First-principles data

With DFT (r2SCAN), we obtain for K_{Ba} in orthorhombic BaCaCdAs₂ in Cmc2₁ (1-in-6 replacement) a cell parameter a of 4.438 Å, a lattice constant b of 17.92 Å, a c of 7.154 Å, an avg. dopant–NN distance (5 neighbors) of 3.397 Å and a change in cell volume per atom of -0.133 %.
With DFT (r2SCAN), we obtain for tetragonal ScHfGa₆ in P4/mmm a cell parameter a of 4.068 Å and a c of 8.122 Å.
With DFT (r2SCAN), we obtain for Cl substituting for O (site 1 of 4) in HfW2RuO8 in Cmm2 (1 in 16) a cell parameter a of 7.073 Å, a lattice constant b of 6.804 Å, a c of 5.922 Å, an avg. dopant–NN distance (3 neighbors) of 2.432 Å and a change in cell volume per atom of 4.043 %.
Calculations on O_{N} in hexagonal Zr₃InN₂ in P6₃/mmc (1-in-12 replacement) with DFT (r2SCAN) yield a cell parameter a of 3.251 Å, a c of 20.45 Å, an avg. dopant–NN distance (6 neighbors) of 2.344 Å and a change in cell volume per atom of -0.070 %.
Calculations on orthorhombic PbTe₂ in Pnnm with DFT-PBEsol yield a cell parameter a of 6.136 Å, a lattice constant b of 7.837 Å, a c of 4.726 Å, a crystal density of 6.757 g cm⁻³, an average nearest-neighbor distance ⟨dNN⟩ of 2.905 Å and a minimum atomic pair distance r_min of 2.754 Å.
With DFT (r2SCAN), we obtain for CaSc2SiN4 in Cmcm a cell parameter a of 3.125 Å, a lattice constant b of 11.00 Å and a c of 11.00 Å.
Calculations on monoclinic LaBrI₂ in P2₁/m with hybrid DFT (HSE06) yield a cell parameter a of 8.328 Å, a lattice constant b of 4.617 Å, a c of 8.585 Å, a crystal density of 5.292 g cm⁻³, an average nearest-neighbor distance ⟨dNN⟩ of 3.197 Å and a β (conventional cell) of 116.0 degrees.
Calculations on Nb_{Zr} (3-fold site) in trigonal ZrMoCN in P3 (1-in-9 replacement) with DFT (r2SCAN) yield a cell parameter a of 5.337 Å, a c of 5.891 Å, an avg. dopant–NN distance (3 neighbors) of 2.117 Å and a change in cell volume per atom of -0.694 %.
Calculations on Hg_{Al} in cubic TiAuAl in F4̄3m (1-in-8 replacement) with DFT (r2SCAN) yield a cell parameter a of 6.097 Å, an avg. dopant–NN distance (4 neighbors) of 2.746 Å and a change in cell volume per atom of 1.446 %.
Calculations on rhombohedral AgIrTe₂ in R3̄m with DFT (r2SCAN) yield a cell parameter a of 4.007 Å, a c of 23.89 Å, a crystal density of 8.330 g cm⁻³, an average nearest-neighbor distance ⟨dNN⟩ of 2.663 Å and an Ir–neighbour distance averaged over the 6 closest atoms of 2.663 Å.
In the lab, ZrPtSi (Pnma) shows a = 6.597, b = 3.902, c = 7.54 Å (295 K, diffraction, on the paper's own axes). Calculations on orthorhombic ZrPtSi in Pnma with DFT (r2SCAN) yield a cell parameter a of 6.630 Å, a lattice constant b of 3.913 Å, a c of 7.566 Å, a crystal density of 10.64 g cm⁻³, an average nearest-neighbor distance ⟨dNN⟩ of 2.579 Å and a Si–neighbour distance averaged over the 9 closest atoms of 2.670 Å.
Calculations on Bi substituting for Sb in CdAlSbSe in R3m (1 in 16) with DFT (r2SCAN) yield a cell parameter a of 4.355 Å, a c of 21.26 Å, an avg. dopant–NN distance (4 neighbors) of 2.742 Å and a change in cell volume per atom of 0.300 %.